Computed values

Compound, Space group, System, Method, Remark, Result, experiment
MoMnFeGa, F-43m, -, vdW-DF-C09, -, K0 261 GPa, -
Mo5Al, No. 65, ε_biax = -1.5% in the (010) plane, DFT-r2SCAN, -, a 4.361 Å; length of lattice vector b 9.553 Å; c 4.391 Å; mass density 9.198 g cm⁻³; average nearest-neighbor distance 2.670 Å; smallest first-neighbour distance of molybdenum 2.627 Å, -
Mn2HfP2, No. 139, -, DFT-r2SCAN, -, a 3.819 Å; c 8.839 Å; mass density 9.023 g cm⁻³; average nearest-neighbor distance 2.333 Å, -
Cu4BaAs2, No. 166, ε_biax = +0.8% in the (0001) plane, DFT-PBEsol, -, calculated electronic band gap 0.00 eV, -
AlGa3PAs3, No. 25, uniaxial strain ∥ [100]: +3%, DFT-HSE06, -, calculated electronic band gap 1.70 eV, -
In4Ga3AlAs8, P-4m2, "+3% uniaxial strain along [110], other dimensions held", DFT-HSE06, -, calculated electronic band gap 0.63 eV, -
Al3Cu2Zn, No. 123, -, SevenNet-0 (machine-learned potential), doubtful: it relaxed to a cell whose proportions differ from the given one's by over 8%, lowest zone-center optical phonon frequency (negative if imaginary) 85.92 1/cm, -
Y2SiMoO8, No. 82, -, MGGAC, -, electron effective mass m* 2.88 m_0, -
PtSnHfSe6, No. 156, keeping the TiSnPtSe6 lattice, HSE03, -, calculated min. direct gap 1.494 eV, -
ZnPdO2, No. 166, -, PBEsol+DMFT, -, largest screened d-shell local moment in the paramagnetic phase 0.076 μB; maximum equal-time d-shell moment 0.945 μB; quasiparticle mass enhancement 1/Z 1.077, -
CuCo2NbTi, No. 136, -, DFT-PBEsol, -, K0 193 GPa, -
AuCu3-type Al3U, -, -, PBEsol+SOC, not the ground state, magnetic moment per atom 0.44 Bohr magnetons per atom, -
FeCdC2O6, No. 148, ferromagnetic (0001) planes stacked antiferromagnetically, DFT-PBEsol, -, calculated electronic band gap 0.00 eV, -
LuCuZnAs2, P3m1, -, r²SCAN+D3(BJ), doubtful: it includes the strain energy of another functional's geometry, ΔHf -0.75 eV atom⁻¹, -
La2InO2, I4/mmm, -, DFT-r2SCAN, -, density of states N(E) averaged over approximately EF ± 0.2 eV 0.934 states/eV per atom, -
BiMgF6, No. 166, at a pressure of 8 GPa, PET-OMat-S (machine-learned potential), -, average volume per atom 12.4 Å3/atom, -
Ba6SiGeO2, No. 121, uniaxial strain ∥ [110]: -1.5%, HSE12s, -, calculated min. direct gap 0.194 eV, -
Hf2InCuO6, No. 146, -, DFT (LDA), doubtful, hole effective mass (harmonic mean over directions) 4.415 m_0, -
TaLiI6, No. 12, -, PET-OMat-S+D3(BJ) (machine-learned potential), -, lowest zone-center optical phonon frequency (negative if imaginary) 32.69 1/cm, -
Sn8S4SeTe3, No. 12, "+2% uniaxial deformation along [001], cell otherwise fixed", DFT-r2SCAN, -, strain energy per atom 2.204 meV atom⁻¹; uniaxial stress (tension positive) 1.210 GPa, -
TiHf2SiO8, No. 35, ε_biax = -2% in the (001) plane, DFT (LDA), -, calculated min. direct gap 2.084 eV, -
Pd6In, R-3, -, DFT-PBEsol, -, lowest zone-center optical phonon frequency (negative if imaginary) 46.26 1/cm, -
Be4HgSSe4, No. 160, -, DFT-HSE06, -, a 3.707 Å; c 46.74 Å; mass density 5.234 g cm⁻³; average nearest-neighbor distance 2.224 Å, -
Ga2In2S5Se, No. 5, -, PET-OMat-S+D3(BJ) (machine-learned potential), -, K0 79 GPa, -
Heusler InPd2Mn, -, -, DFT-PBEsol, -, a 6.308 Å; mass density 10.13 g cm⁻³; average nearest-neighbor distance 2.731 Å; smallest first-neighbour distance of indium 2.731 Å; maximum first-shell bond length around indium 2.731 Å, "a = 6.373 Å (polycrystal, X-ray diffraction)"
ZnRh4Sc3, No. 166, -, WC, -, density of states N(E) averaged over approximately EF ± 0.2 eV 0.300 states/eV per atom, -
SnPb4SeTe4, No. 139, -, DFT-PBEsol, -, calculated electronic band gap 0.28 eV, -
chalcopyrite GaCuSe2, -, -, PET-OMAD-S (machine-learned potential), -, average volume per atom 21.5 Å3/atom, "volume 21.76 Å³/atom (293 K, diffraction)"
InAl3P3As, P3m1, -, DFT-PBEsol, -, average volume per atom 22.2 Å3/atom, -
HgAg2SiS4, No. 31, ε_biax = -3% in the (001) plane, DFT-PBEsol, -, average volume per atom 21.0 Å3/atom, -
WNbTaS6, No. 8, -, DFT (LDA), doubtful, density of states N(E) averaged over approximately EF ± 0.2 eV 0.331 states/eV per atom, -
SmBaGe2, No. 63, -, PET-OMat-S (machine-learned potential), -, lowest zone-center optical phonon frequency (negative if imaginary) 54.46 1/cm, -